Calculated properties

DFT (PBE) predicts that SrCaZrTiO6 (space group P4/n) (+1.2% uniaxial strain along [110]) has a strain-induced change in total energy of 1.229 meV/atom and a tension-positive uniaxial stress of 2.752 GPa.
DFT (PBEsol) predicts that Sn6S3SeTe2 (space group C2/m) (remark: doubtful: it includes the strain energy of another functional's geometry) has an E_form of -0.37 eV per atom.
DFT (PBEsol) gives Ba6In2NF (space group Fm-3m) a cell volume per atom of 33.3 Å3/atom.
PET-MAD-S 1.6+D3(BJ) (machine-learned potential) predicts that CaHgF2I2 (space group R-3m) has an E_form of -1.83 eV per atom.
SevenNet-l3i5 (machine-learned potential) predicts that Co₂CuAl₂ (space group I4/mmm) has a lowest optical phonon frequency at Γ (imaginary shown as negative) of 127.5 cm⁻¹.
PBE+D2 predicts that full-Heusler Co₂FeSi has a magnetic moment of 1.32 μ_B/atom. In the lab, it shows a saturation moment per atom of 1.48 μB (1.8 K, SQUID magnetometry).
BLYP gives ordered Ta₀.₅Nb₀.₅MoAl₆ (space group Pmmm) (remark: doubtful: it includes the strain energy of another functional's geometry) an E_form of -0.28 eV per atom.
DFT (PBE) gives VSeO4 (space group P21/c) (spins ferromagnetic) a magnetic moment of 0.17 μ_B/atom.
MACE-MPA-0 (machine-learned potential) gives Ni5Al3 (space group Cmmm) an E_form of -0.56 eV per atom.
Stillinger-Weber (force field) predicts that ordered Cd₀.₂₅Hg₀.₂₅Zn₀.₅Se (space group P3m1) ((112̄0) biaxial strain, ε = -1%) has a strain-induced change in total energy of 1.645 meV/atom and an average in-plane stress (tensile positive) of -1.057 GPa.
MACE-MPA-0 (machine-learned potential) gives Ga₅AlAs₅P (space group P3m1) a lowest optical phonon frequency at Γ (imaginary shown as negative) of 37.86 cm⁻¹.
PBE+D3 gives Te (space group P4/mmm) a bulk elastic modulus of 57 GPa. As measured, Te (trigonal chain structure, P3121) has a bulk modulus of 19.4 GPa (high-pressure x-ray diffraction).
DFT (PBE) predicts that TeSe₂ (space group P4₃2₁2) ((110) biaxial strain, ε = +2%) has a lattice parameter along the a axis of 6.534 Å, a lattice parameter c of 9.358 Å, a mass density of 4.748 g/cm³, a mean nearest-neighbor separation of 2.614 Å, a shortest Te nearest-neighbour distance of 2.613 Å and a first-shell Te bond distance (max.) of 2.824 Å.
DFT (PBE) predicts that GaBiO4 (space group P3121) has an E_form of -1.04 eV per atom.
DFT (PBE) gives CdCoO₂ (space group P4̄m2) (ε_[110] = -0.5%, uniaxial) a largest local magnetic moment (spin contribution) of 2.518 μB.
DFT (PBEsol) predicts that NiAs-type MoN ((112̄0) biaxial strain, ε = +1.6%) has an average DOS within approximately ±0.2 eV of the Fermi level of 0.491 states/eV per atom, a mean Fermi velocity ⟨vF⟩ of 6.732 10⁵ m/s, a strain-induced change in total energy of 11.81 meV/atom and an average in-plane stress (tensile positive) of 12.08 GPa.
DFT-LDA gives ordered PbS₀.₅Se₀.₅ (space group P4/mmm) (remark: doubtful: it includes the strain energy of another functional's geometry) an E_form of -0.54 eV per atom.
SevenNet-l3i5 (machine-learned potential) predicts that antiperovskite Lu₃InN (remark: without LO-TO splitting) has a highest optical phonon frequency at Γ of 322 cm⁻¹.
DFT-LDA predicts that Fe₃CoNi₃ (space group Imm2) has a magnetic moment of 1.52 μ_B/atom.
MACE-MPA-0 (machine-learned potential) gives Pt₃CdO₆ (space group Cmmm) a cell volume per atom of 12.2 Å3/atom.
MACE-MPA-0+D3(BJ) (machine-learned potential) predicts that ZrSiS (space group P4/nmm) (+2.4% biaxial (001) strain at constant perpendicular cell length) has a lowest optical phonon frequency at Γ (imaginary shown as negative) of 136.9 cm⁻¹.
PBE+U gives Na₅Mn₂Ni₅O₁₂ (space group C2) a cell volume per atom of 10.2 Å3/atom.
DFT (PBE) predicts that Sc₈P₃I₃ (space group C2/m) (ε_[001] = -1.5%, uniaxial) has an average DOS within approximately ±0.4 eV of the Fermi level of 0.796 states/eV per atom, a strain-induced change in total energy of 0.978 meV/atom and a tension-positive uniaxial stress of -0.901 GPa.
MACE-MPA-0 (machine-learned potential) predicts that TaWNbP₃ (space group P3m1) has a lowest optical phonon frequency at Γ (imaginary shown as negative) of 87.86 cm⁻¹.